Simulation summary

crystal  symmetry  case  method  remark  result  lab value
tetragonal Al2InP2Sb  I-4m2, tetragonal  -  PBEsol  doubtful  static ε_r 12.9  -
B2 TlY  -  -  PBEsol  -  bulk modulus B_0 62 GPa  -
bcc rubidium  -  at 6 GPa  PBEsol  doubtful  average linear CTE at 300 K 5.030 10⁻⁶/K; mean Gruneisen parameter ⟨γ⟩ (300 K) 0.303  Rb (Im-3m) at ambient pressure: linear thermal expansion coefficient 90 10⁻⁶/K (293 K), Grüneisen parameter 1.48 (293 K, from expansion)
perovskite MgCNi3  -  at 12 GPa  PBEsol  -  volume per atom 10.2 Å³ per atom  -
tetragonal ordered Sc0.5In0.5N  P-4m2, tetragonal  -  PBEsol on HSE06 bands + spin-orbit coupling  -  μ_n (directional avg., T = 300 K) 596.5 cm2/V·s; μ_e,ab (300 K) 644.8 cm2/V·s; electron mobility along the c axis at 300 K 500.0 cm2/V·s; directionally averaged hole mobility at 300 K 43.87 cm2/V·s; basal-plane μ_p at 300 K 40.62 cm2/V·s; μ_h along c at 300 K 50.35 cm2/V·s  -
cubic boron phosphide  -  at 6 GPa  PBEsol  -  volume per atom 11.2 Å³ per atom  BP (F-43m) at ambient pressure: volume 11.77 Å³/atom (diffraction)
TaMo  Pm-3m  -  PBE  -  DOS within ~0.2 eV of E_F 0.638 states/eV per atom; average band velocity magnitude at E_F 7.461 10⁵ m/s; intraband plasma frequency ω_p (isotropic average) 7.856 eV; directionally averaged resistivity–mean free path product 6.948 10⁻¹⁶ Ω m²  -
rhombohedral AlBNAs  R3m, rhombohedral  -  HSE06  -  calculated bandgap 0.98 eV  -
hcp osmium  -  +1.5% shear strain between [0001] and [1-100]  PBEsol  -  electron-phonon resistivity at 300 K 7.0 μΩ-cm  unstrained Os (hcp, P63/mmc): resistivity 9.5 μΩ cm (273 K)
trigonal ordered Mg0.5Zn0.5Se  P3m1, trigonal  +2% biaxial strain in the (0001) plane  PBEsol  -  m_e* 0.12 m_e  -
antifluorite lithium sulfide  Fm-3m, cubic  at 15 GPa  GW (G₀W₀@PBE)  -  calculated bandgap 4.70 eV  -
rhombohedral AlBAs2  R3m, rhombohedral  -  HSE06@PBE  -  calculated smallest valence-to-conduction band gap at the same k-point 1.307 eV  -
SnPb3Te4  Pm-3m  -  PET-OMAD-S (machine-learned potential)  -  polycrystalline transverse sound velocity 1.629 km s⁻¹; Θ_D (elastic) 169.0 K  -
MgTe  Fm-3m  -  PBE  -  enthalpy of formation -0.81 eV atom⁻¹  MgTe (wurtzite (B4), P63mc): formation enthalpy -208 kJ/mol (298 K)
Mg2Si  Fm-3m  +3% uniaxial strain along [111], other dimensions held  HSEsol  -  calculated smallest valence-to-conduction band gap at the same k-point 2.202 eV  unstrained Mg2Si (fluorite, Fm-3m): smallest direct gap 2.1 eV (Γ15 to Γ1 transition, from optical spectra)
rhombohedral ZnK4As2  R-3m, rhombohedral  -  SevenNet-0 (machine-learned potential)  -  volume per atom 38.3 Å³ per atom  volume 36.67 Å³/atom (293 K, diffraction)
cubic SnNi4Hf4Ge3  P-43m, cubic  -  PBEsol  -  crystal density 10.66 g cm⁻³; average nearest-neighbor distance ⟨d_NN⟩ 2.518 Å; lattice constant a 5.850 Å; mean Sn–neighbor distance (4 nearest neighbors) 2.578 Å; mean Ge–neighbor distance (4 nearest neighbors) 2.518 Å  -
tetragonal Al3RuPtRh  P4mm, tetragonal  -  PBE  -  volume per atom 13.9 Å³ per atom  -
C15 TaV2  Fd-3m  -  PET-MAD-S 1.6 (machine-learned potential)  -  bulk modulus B_0 171 GPa  bulk modulus 200 GPa (C15, at low temperatures)
trigonal Zn2CaP2  P-3m1, trigonal  -  PBEsol  -  volume per atom 18.5 Å³ per atom  volume 19.31 Å³/atom (diffraction)
Hf3ZrN4  P-6m2  -  PBEsol  -  lattice constant a 3.137 Å; lattice parameter c 10.80 Å; crystal density 12.31 g cm⁻³; average nearest-neighbor distance ⟨d_NN⟩ 2.254 Å  -
hexagonal indium nitride  -  -2.4% biaxial strain in the (0001) plane  PBEsol  -  G_H 52.28 GPa; Hill Young's modulus E_H 140.9 GPa; elastic modulus C11 230.3 GPa; elastic modulus C12 127.0 GPa; elastic modulus C13 101.5 GPa; elastic modulus C33 264.7 GPa  InN (P63mc): C11 225 GPa (film, grazing-incidence inelastic x-ray scattering), C13 108 GPa (film, grazing-incidence inelastic x-ray scattering), C33 265 GPa (film, grazing-incidence inelastic x-ray scattering); unstrained InN (wurtzite, P63mc): C12 104 GPa (300 K)
IrO2  P42/mnm  -2.25% biaxial strain in the (100) plane  optB88-vdW  -  DOS within ~0.2 eV of E_F 0.511 states/eV per atom; E(ε) − E(0) 11.22 meV per atom; direction-averaged in-plane stress σ_ip (positive for tension) -7.173 GPa  -
pyrite-type magnesium ditelluride  Pa-3, cubic  -  LAK  -  m_e* 0.64 m_e  -